Calculated properties

Task: estimate the rev-vdW-DF2 result for intermetallic AuCuSn2 (P-3m1, No. 164).
Answer: density of states within about 0.2 eV of the Fermi level 0.339 states/eV per atom and mean Fermi velocity 10.99 10⁵ m/s

Q: What does DFT (LDA) give for ordered Hf0.5Zr0.5STe (P3m1, No. 156) (remark: doubtful: it includes the strain energy of another functional's geometry)?
A: The formation energy is -1.27 eV per atom.

Q: What does DFT (PBEsol) give for the (110) surface of TiSiO4 (Imm2) (14.6 Å film)?
A: The ionization potential is 6.29 eV.

Task: estimate the DFT (PBEsol) result for an ordered Mg0.5Zn0.5O(110) slab (P4/mmm, No. 123) (thickness t = 10.7 Å) (remark: doubtful: it includes the strain energy of another functional's geometry).
Answer: surface energy 0.93 J/m²

Task: estimate the DFT (PBE) result for ordered PdTe0.25S1.75 (R3, No. 146).
Answer: density of states within about 0.4 eV of the Fermi level 0.545 states/eV per atom

Q: What does DFT (PBEsol) give for an ordered Hf0.5Zr0.5O2(010) slab (P21/c, No. 14) (thickness t = 9.8 Å)?
A: The electron affinity is 3.67 eV.

Task: estimate the SevenNet-0 (machine-learned potential) result for a (001)-oriented surface of hafnium titanium carbide Hf2TiC3 (Immm, No. 71) (thickness t = 19.1 Å).
Answer: surface energy 3.19 J/m²

Task: estimate the DFT (PBEsol) result for a neutral carbon antisite on the silicon site (next to 1 C) in CSi3 (P3m1, No. 156) (C-rich limit, 36-atom supercell).
Answer: formation energy 0.22 eV

Task: estimate the DFT (PBEsol) result for an intermetallic Pt2Al3(10-10) slab (P-3m1, No. 164) (thickness t = 10.9 Å).
Answer: surface energy 2.10 J/m²

Q: What does TPSS give for Cu5Au4Zn3 (P321) (remark: doubtful: it includes the strain energy of another functional's geometry)?
A: The formation energy is -0.05 eV per atom.

Task: estimate the r2SCAN0+D4 result for BiSbTe3 (C2/m, No. 12).
Answer: calculated band gap 0.97 eV

When bulk HfO2 (monoclinic, P21/c) is measured, the smallest direct gap is 5.61 eV (powder, 300 K, diffuse reflectance).
Q: What does HSE06@PBE give for an anatase HfO2(001) slab (thickness t = 10.5 Å)?
A: The calculated smallest direct gap is 5.645 eV.

Task: estimate the DFT (PBEsol) result for a ZnSiCS(11-20) slab (R3m, No. 160) (thickness t = 8.2 Å).
Answer: surface energy 0.99 J/m²

Task: estimate the DFT (PBEsol) result for the barium iron tantalum oxide Ba2FeTaO6 (P4/mmm, No. 123).
Answer: bulk modulus 146 GPa

Task: estimate the WC result for Pt.
Answer: density of states within about 0.2 eV of the Fermi level 1.882 states/eV per atom and mean Fermi velocity 4.087 10⁵ m/s

Q: What does PBE+D3(BJ) give for O substituting for N (site 4 of 8) in GeSi2N4 (Pm) (1 in 16) (remark: doubtful: it includes the strain energy of another functional's geometry)?
A: The substitution energy is 1.11 eV.